First-principles data

orthorhombic YBiO₂Br₂ (Pmma) was studied in HSE, where its calculated band gap equals 4.32 eV.
Within HSE, monoclinic SnGeF₄ (C2) is found to have a calculated band gap of 4.64 eV.
tetragonal BaHg₂F₆ (I4/mmm) was studied in HSE, where its calculated band gap equals 3.71 eV.
Within HSE, cubic SrH₂ (Fm-3m) is found to have a calculated band gap of 1.77 eV.
hexagonal LiNb₃O₈ (P-62m) was studied in HSE, where its calculated band gap equals 3.11 eV. Experiment gives LiNb3O8 (P21/c) a band gap of 3.71 eV (powder, diffuse reflectance).
Within HSE, orthorhombic Cu₂SiS₃ (Cmc2₁) is found to have a calculated band gap of 2.50 eV. When Cu2SiS3 (Cc) is measured, the band gap is 2.56 eV (powder).
hexagonal Sc₂CO (P6₃/mmc) was studied in r²SCAN, where its calculated band gap equals 0.28 eV.
Within r²SCAN, ZrSe2 (Fd-3m) is found to have a calculated band gap of 0.34 eV. In experiments on ZrSe2 (P-3m1), the band gap is 1.12 eV (single crystal, optical absorption).